DFT results

imiterite (Ag2HgS2) (P21/c)
functional: DFT (r2SCAN)
cell volume per atom: 20.8 Å³/atom
measured: volume = 20.34 Å³/atom (diffraction)

Pd$_4$Mn$_5$ (Immm, #71)
functional: DFT (r2SCAN)
remark: not the ground state; doubtful: it relaxed to a cell whose proportions differ from the given one's by over 8%
cell volume per atom: 15.2 Å³/atom

BaSrCeFeO$_6$ (F-43m, #216)
functional: MACE-MPA-0 (machine-learned potential)
cell volume per atom: 14.6 Å³/atom

V$_2$Sn$_2$S$_3$Se$_5$ (P3m1, #156), FM state
functional: rev-vdW-DF2
cell volume per atom: 22.0 Å³/atom

MgZr$_3$Ir$_2$NiIn$_2$ (Amm2, #38)
functional: SevenNet-0 (machine-learned potential)
remark: doubtful: it relaxed to a cell whose proportions differ from the given one's by over 8%
cell volume per atom: 18.9 Å³/atom

Hf$_4$N$_3$ (C2/m, #12)
functional: PET-OMAD-S (machine-learned potential)
cell volume per atom: 13.0 Å³/atom

TaNb$_2$Ni$_2$Al$_7$ (Cm, #8)
functional: DFT (PBEsol)
cell volume per atom: 14.9 Å³/atom

RuSi (Pmmn)
functional: DFT (PBEsol)
cell volume per atom: 13.0 Å³/atom

SrNiGe$_3$ (I4mm, #107)
functional: DFT (PBEsol)
cell volume per atom: 18.6 Å³/atom

C$_4$H$_6$AuF$_6$N$_2$P (Pa-3, #205), +2% strain applied along the [110] axis
functional: SevenNet-l3i5+D3(BJ) (machine-learned potential)
cell volume per atom: 12.0 Å³/atom
measured: unstrained C4H6AuF6N2P (Pa-3): volume = 11.80 Å³/atom (90 K, diffraction)

TiCo$_3$ (R-3m, #166)
functional: EAM (force field)
cell volume per atom: 12.6 Å³/atom
measured: TiCo3 (Pm-3m): volume = 11.80 Å³/atom (diffraction)

Y$_3$RuSn$_3$Ge$_2$ (P-62m, #189)
functional: DFT (r2SCAN)
cell volume per atom: 22.4 Å³/atom

K4CdAs2 (R-3m)
functional: HISS
cell volume per atom: 38.9 Å³/atom
measured: volume = 38.42 Å³/atom (diffraction)

In7GaSe5S3 (P3m1), at 1.5 GPa
functional: PBEsol+D3(BJ)
cell volume per atom: 25.4 Å³/atom

Sc6Bi2SbS3 (C2/m)
functional: DFT (PBEsol)
cell volume per atom: 20.9 Å³/atom

Li$_2$Ba$_7$Sn$_2$P$_{12}$O$_{40}$ (P-1, #2)
functional: DFT (PBEsol)
cell volume per atom: 14.4 Å³/atom